Formula	Space group	Case	Theory	Remark	Result	experimental value
wurtzite InN	No. 186	-	PET-MAD-S 1.6 (machine-learned potential)	without LO-TO splitting	highest-frequency Γ mode without LO–TO splitting 571 cm-1	InN (F-43m): highest zone-centre phonon 457 cm⁻¹ (film, Raman scattering)
ordered In₀.₅Al₀.₅Sb	No. 156	-	GGA-PBE	-	bulk modulus 42 GPa	-
KO	No. 189	-	GGA-PBE	-	calculated direct gap E_g,dir 2.187 eV	-
Al₃GaIn₂P₆	No. 115	-	r²SCAN	doubtful	m_e* 0.32 m_e	-
MgO₆Zn₅	No. 156	constrained to the CdZn₅O₆ lattice	GGA-PBE	-	calculated band gap 0.84 eV	-
CoNi₂O₆Sb	No. 146	-	PBE+U	-	largest single-site spin moment (m_max) 1.770 μ_B	-
In4GaP5	Imm2	-	MACE-MPA-0 (machine-learned potential)	-	volume per atom 25.5 Å³/atom	-
ordered PbZr₀.₅Ti₀.₅O₃	No. 38	-	mBJ	-	m_h* (harmonic average over directions) 0.669 m_e	-
AlO₆ScY₂	No. 187	at 3 GPa	GGA-PBEsol	-	volume per atom 12.3 Å³/atom	-
As₂EuNi₂	No. 139	-	SCAN	-	largest single-site spin moment (m_max) 6.549 μ_B	-
ordered Sn₀.₂₅Si₀.₂₅Ge₀.₅	No. 156	under uniaxial strain of +3.6% in the [1-100] direction	PET-MAD-S 1.6 (machine-learned potential)	-	volume per atom 25.6 Å³/atom	-
AuScTe₂	No. 160	-	PW91	-	calculated band gap 0.00 eV	-